Computed values

According to PBE, C5Hf4V in No. 166 has a theoretical band gap Eg of 0.00 eV.

At the rev-vdW-DF2 level, O2PbSn in No. 11 shows an E_form of -1.36 eV atom⁻¹.

At the HSE06@PBE level, Ga6S2Se3Te in No. 150 (biaxially strained by -3.6% in the (0001) plane, cell otherwise fixed) shows a theoretical band gap Eg of 1.95 eV.

At the r²SCAN+D3(BJ) level, AsSI in Pnma (+1% biaxial strain in the (001) plane) shows a maximum distance from As to its first-shell neighbors of 2.562 Å and a perpendicular strain ε⊥ along the (001) normal of -0.644 %.

At the PBEsol level, Ag2Bi in No. 191 shows a DOS near EF (about ±0.2 eV) of 0.394 states/eV per atom and a mean carrier speed at the Fermi energy of 8.821 10⁵ m/s.

According to rSCAN, ordered Ga0.75Al0.25P in No. 156 (+2% axial strain in the [0001] direction) has a conduction-band effective mass of 0.30 m0.

At the PBEsol level, tetragonal O3PbTi (biaxially strained by -3% in the (001) plane) shows an E_strained − E_unstrained of 6.210 meV per atom and a mean in-plane normal stress in the tension-positive convention of -3.019 GPa.

Experimentally, PbTe (Fm-3m) has a highest zone-centre phonon of 31.7 cm⁻¹ (a transverse optical mode, at 300 K). At the PET-OMAD-S (machine-learned potential) level, zinc blende PbTe (remark: without LO-TO splitting) shows a maximum zone-center phonon frequency (no LO-TO splitting) of 105 cm^-1.

At the PBEsol level, AuSbTe2 in No. 156 (remark: doubtful) shows a cell parameter along the c axis of 7.651 Å.

According to PBE, AlInO6Zn3 in No. 160 (ε = +1.5% along [11-20], all other strain components zero) has a hole effective mass (harmonic mean over directions) of 1.047 m0, an E_strained − E_unstrained of 1.597 meV per atom and a tension-positive uniaxial stress of 3.168 GPa.

According to MACE-MPA-0 (machine-learned potential), Co5MgO6 in No. 8 has a lowest zone-center optical phonon frequency (negative if imaginary) of 90.55 cm^-1.

According to PBEsol, BiNbO4 in No. 65 has an E_form of -2.07 eV atom⁻¹.

In experiments on O2Zr (monoclinic, P21/c), the smallest direct gap is 5.3 eV (electron energy loss spectroscopy). According to HSE06, ferroelectric orthorhombic O2Zr has a theoretical minimum vertical band gap of 5.684 eV.

At the r²SCAN level, B2 LuAu in Pm-3m (+3% biaxial strain in the (001) plane, other dimensions held) shows a DOS near EF (about ±0.2 eV) of 0.484 states/eV per atom, a mean carrier speed at the Fermi energy of 7.541 10⁵ m/s and a mean in-plane normal stress in the tension-positive convention of 5.753 GPa.

According to PBEsol, Li2SbNbO6 in R-3 (+1.5% uniaxial strain along [0001]) has a lowest zone-center optical phonon frequency (negative if imaginary) of 144.1 cm^-1.

At the TPSS level, MoCrO6 in Pm shows a theoretical minimum vertical band gap of 2.369 eV.

According to SevenNet-0 (machine-learned potential), Mg5O6Zn in No. 12 (biaxially strained by +2% in the (001) plane) has a cell volume per atom of 10.0 A^3/atom.

At the PBEsol level, ordered Rh2P0.5As0.5 in No. 166 shows a crystallographic density Dx of 9.882 g/cm3, a mean nearest-neighbour distance of 2.382 Å, a length of lattice vector a of 3.945 Å, a cell parameter along the c axis of 19.35 Å and an avg. NN distance at the P site (8 neighbors) of 2.387 Å.

According to LDA+U, tetragonal BiFeO3 (biaxially strained by +0.8% in the (001) plane) has a conduction-band effective mass of 0.32 m0.

According to r²SCAN, AsBiS6SnTl2 in No. 143 has an E_form of -0.41 eV atom⁻¹.

At the PBE+D3(BJ) level, FSbSn in No. 187 (P = 2 GPa) shows a DOS near EF (about ±0.2 eV) of 0.455 states/eV per atom and a mean carrier speed at the Fermi energy of 7.210 10⁵ m/s.

According to r²SCAN, Ba2SrTi3O9 in Pmm2 (+1% uniaxial strain along [100]) has a theoretical minimum vertical band gap of 2.601 eV.

At the PBEsol level, CdSnO3 in C2/m (+1% biaxial strain in the (010) plane) shows an E_strained − E_unstrained of 1.470 meV per atom and a mean in-plane normal stress in the tension-positive convention of 1.941 GPa.

According to PET-OMat-S (machine-learned potential), C2Ge2HfSi3 in No. 160 has an elastic stiffness coefficient c44 of 13.66 GPa.